First-principles data

Compound  Space group  Case  Theory  Remark  Result  expt.
In₂AlAs₂Sb  #156  tellurium replacing antimony, 1 in 4  DFT-r2SCAN  -  calculated gap between filled and empty levels 0.000 eV  -
ordered Cd₀.₅Zn₀.₅O  #156  manganese replacing zinc (site 2 of 3), 1 in 9  PW91  doubtful: the moment doesn't fit the electron count, so bands are partly filled on this k-mesh  calculated gap between filled and empty levels 0.000 eV  -
ordered GaTe₀.₅Se₀.₅  #187  neutral gallium-on-tellurium antisite defect, 32-atom cell  PBE+D3(BJ)  doubtful: the moment doesn't fit the electron count, so bands are partly filled on this k-mesh  calculated gap between filled and empty levels 0.000 eV  -
ZrSn₃S₄Se₄  #156  bismuth replacing sulfur (site 1 of 4), 1 in 12  PBE+D3(BJ)  doubtful: the moment doesn't fit the electron count, so bands are partly filled on this k-mesh  calculated gap between filled and empty levels 0.000 eV  -
In6P3AsSb2  P3m1  -  DFT-PBE  -  calculated gap between filled and empty levels 0.000 eV  -
Sn₃Si₄Ge₇  #119  -  DFT-PBE  -  calculated gap between filled and empty levels 0.000 eV  -
HfPdSi  #62  tantalum replacing hafnium, 25% Ta  RPBE  -  calculated gap between filled and empty levels 0.000 eV  -
ordered W₀.₅Mo₀.₅Se₀.₅Te₁.₅  #8  neutral vacancy on the tellurium sublattice (site 6 of 6), 24-atom cell  rev-vdW-DF2  -  calculated gap between filled and empty levels 0.000 eV  -
Na₂Sr₂CS  #174  arsenic replacing sulfur (site 2 of 3), 1 in 6  DFT-PBEsol  -  calculated gap between filled and empty levels 0.000 eV  -
TaSe₂  -  2D sheet  DFT-PBE  -  calculated gap between filled and empty levels 0.000 eV  -
FeAl₂F₉  #164  tin replacing aluminum, 16.7% Sn  DFT-PBE  -  calculated gap between filled and empty levels 0.000 eV  -
TiWN₂  #25  neutral vacancy on the tungsten sublattice, 32-atom cell  HSEsol  -  calculated gap between filled and empty levels 0.000 eV  -
Cd₂HgS₂Te  #156  neutral vacancy on the cadmium sublattice (next to 3 S and 1 Te), 24-atom cell  WC  -  calculated gap between filled and empty levels 0.000 eV  -
In4GaP2Sb3  Cm  neutral H interstitial, 30-atom cell  DFT-PBE  -  calculated gap between filled and empty levels 0.000 eV  -
Al₃PSb₂  #44  silicon replacing aluminum (next to 2 P and 2 Sb), 16.7% Si  PW91  -  calculated gap between filled and empty levels 0.000 eV  -
Hf₃Ge₃N₈  #146  carbon replacing nitrogen (next to 3 Hf), 6.25% C  HSE06@PBE  -  calculated gap between filled and empty levels 1.513 eV  -
ordered In₀.₅Ga₀.₅P₀.₇₅Sb₀.₂₅  #35  neutral gallium-on-antimony antisite defect, 32-atom cell  DFT-PBEsol  -  calculated gap between filled and empty levels 0.000 eV  -
ordered TaAs₁.₅P₀.₅  #8  neutral nitrogen interstitial defect, 36-atom cell  DFT-r2SCAN  -  calculated gap between filled and empty levels 0.000 eV  -
ordered Si₂Sn₀.₅Ge₀.₅C  #6  bismuth replacing germanium, 1 in 4  AM05  doubtful: the moment doesn't fit the electron count, so bands are partly filled on this k-mesh  calculated gap between filled and empty levels 0.000 eV  -
ordered Si₀.₅Sn₀.₅  #156  neutral vacancy on the silicon sublattice (site 2 of 3), 24-atom cell  r2SCANh  doubtful: the step to a band edge, which was taken from another method's bands, may not hold here  calculated gap between filled and empty levels 0.000 eV  -
In₃Ga₃As₄Sb₂  #1  neutral indium-on-gallium antisite defect (next to 3 As and 1 Sb), 24-atom cell  PW91  -  calculated gap between filled and empty levels 0.023 eV  -
D019 Ti3Ga  P63/mmc  Pb substituting for Ga, 1 in 6  DFT-PBEsol  -  calculated gap between filled and empty levels 0.000 eV  -
CoF₂  #136  -  DFT-HSE06  -  calculated gap between filled and empty levels 5.004 eV; largest spin moment on one atom 2.771 μB  ordered moment 2.57 μB (for Co, at a low temperature)
GaAs  -  bismuth replacing arsenic, 1 in 16  DFT-PBE  -  calculated gap between filled and empty levels 0.000 eV; calculated widest gap near the Fermi level 0.384 eV  undoped GaAs (F-43m): band gap 1.43 eV (bulk)
GeSiO4  C2221  N substituting for O (site 1 of 2), 1 in 16  PBE0@PBE  -  calculated gap between filled and empty levels 3.764 eV; net spin moment of the cell 1 μB; largest spin moment on one atom 0.295 μB  -
Cu₂S  #63  -  DFT (LDA)  -  calculated gap between filled and empty levels 0.000 eV  -
GaAlO₃  #155  nitrogen replacing oxygen (site 2 of 2), 4.17% N  HSE06@PBE  -  calculated gap between filled and empty levels 2.552 eV; net spin moment of the cell 1 μB; largest spin moment on one atom 0.266 μB  -
In2GaAlP4  R3m  Te substituting for P (next to 1 Ga and 3 In), 25% Te  DFT-PBE  -  calculated gap between filled and empty levels 0.000 eV  -
Mg₃Ti₂O₇  #36  vanadium replacing titanium, 12.5% V  HSE03  -  calculated gap between filled and empty levels 2.676 eV; net spin moment of the cell 1 μB; largest spin moment on one atom 0.963 μB  -
ordered GaAs₀.₈Sb₀.₂  #8  selenium replacing arsenic (site 2 of 4), 1 in 12  DFT (LDA)  -  calculated gap between filled and empty levels 0.000 eV  -
TiPtSi  #62  -  HSE06+D3(BJ)-ATM  -  calculated gap between filled and empty levels 0.136 eV  -
ordered Sn₀.₂₅Si₀.₂₅Ge₀.₅  #156  neutral germanium-on-tin antisite defect (site 2 of 3), 36-atom cell  HSE03  doubtful: the step to a band edge, which was taken from another method's bands, may not hold here  calculated gap between filled and empty levels 0.000 eV  -